DFT results

r²SCAN+rVV10 run on tin(II) sulfide (Pmn2_1, No. 31) finished: net moment = 0.0 μB/atom
r²SCAN+rVV10 run on CaLiSb (P4/nmm, No. 129) finished: density = 3.78 g/cm³, cohesive energy = 3.30 eV/atom
r2SCAN run on ZrMoMn (Imma), (110) surface finished: work function = 3.7 eV
r2SCAN run on stannite Cu2ZnSiTe4 (I-42m) finished: density = 5.71 g/cm³, energy above competing phases = 12 meV/atom, cohesive energy = 3.10 eV/atom; vs experimental value: density 5.77 g/cm³ (stannite, 300 K, X-ray)
the study of a defect (r²SCAN+rVV10, against HSE06's band edges) run on AlMg2AgTe4 (I-42m, No. 121), substitutional nickel impurity at the aluminum site finished: defect's formation energy in mid-gap, under the growth that favours it = 1.06 eV
r2SCAN run on OsTaSi(11-21) surface (P-62m, No. 189) finished: adsorption energy of H by r2SCAN = -0.82 eV, adsorption energy of OH by r2SCAN = -1.45 eV, adsorption energy of H less that of OH by r2SCAN = 0.63 eV
r²SCAN+rVV10 run on Na2O (Fm-3m) finished: density = 2.50 g/cm³, cohesive energy = 3.09 eV/atom; vs experimental value: density 2.36 g/cm³, cohesive energy 210.8 kcal/mol (antifluorite)
RPBE run on Hf3BN2(010) surface (Immm, No. 71) finished: adsorption energy of H by RPBE = -0.37 eV, adsorption energy of N by RPBE = -0.92 eV, adsorption energy of H less that of N by RPBE = 0.55 eV
an optimally tuned hybrid (PBE-based, with a spin-orbit correction) run on Ag2HgGeS4 (Pc) finished: calculated excess of the least direct gap over the band gap, by the optimally tuned hybrid = 0.00 eV
r2SCAN run on Sc4SiTe3 (P2/c), (121) surface finished: work function = 3.5 eV
r²SCAN with independent particles and HSE06's gap, at long wavelengths run on Nd2PdO4 (Cmce), gap: HSE06, wavelength: 589, thickness: 500 finished: long-wave refractive index by independent particles = 2.42, long-wave birefringence by independent particles = 0.504
r²SCAN+rVV10 run on Ca2Hf7O16 (R-3) finished: mean surface energy of the equilibrium shape = 1.34 J/m², share of the equilibrium shape on its main form of face = 77 %, flatness of the equilibrium shape = 1, elongation of the equilibrium shape = 1.17, sphericity of the equilibrium shape = 0.857, formation energy of a 5 nm particle = -3.656 eV per atom
HSE06 run on GaNaK2P2 (Ibam, No. 72) finished: calculated band gap = 2.1 eV
r²SCAN+rVV10 run on GeC6As2H18Cl4 (P2_1/c, No. 14) finished: density = 2.12 g/cm³, energy above competing phases = 44 meV/atom, cohesive energy = 3.68 eV/atom
r2SCAN run on Al6Mo (Cmcm, No. 63) finished: density = 3.69 g/cm³, energy above competing phases = 123 meV/atom, cohesive energy = 4.00 eV/atom, states at Fermi level = 0.37 per eV per atom
r2SCAN run on RuSn3Cu8Se4S8 (Cm, No. 8) finished: volume = 20 Å³/atom
r2SCAN run on IrBa6 (Pnma, No. 62) finished: shear modulus = 6 GPa, Young's modulus = 14 GPa
r2SCAN run on SrLaNiRuO6 (Pc) finished: largest atomic moment = 1.62 μB, magnetisation = 0.00 T, lead of parallel spins over the best other order = -22 meV per magnetic atom
r2SCAN run on MoSb2O6 (P-1, No. 2) finished: volume = 14 Å³/atom; vs experimental value: volume 14.04 Å³/atom (diffraction)
r²SCAN+U run on V2MnO5 (Cmcm, No. 63) finished: energy of a vacancy of O in a face = 3.96 eV
r²SCAN+rVV10 run on PaCsO3 (Pm-3m, No. 221) (remark: no self-trapped carrier was found) finished: hole self-trapping energy = 0.00 eV
G0W0 from r²SCAN, before the exciton run on SrAl2As2O7 (R32) finished: calculated band gap by G0W0, before the exciton = 7.14 eV
r2SCAN run on diopside (CaMgSi2O6) (C2/c) finished: density = 3.28 g/cm³, energy above competing phases = -16 meV/atom, cohesive energy = 6.20 eV/atom; vs experimental value: density 3.31 g/cm³ (diopside)
OFR2 run on Co2Fe (P4/mmm, No. 123) finished: largest atomic moment = 2.81 μB, magnetisation = 2.22 T, size of the spin polarisation at Fermi level = 65 %, lead of parallel spins over the best other order = 163 meV per magnetic atom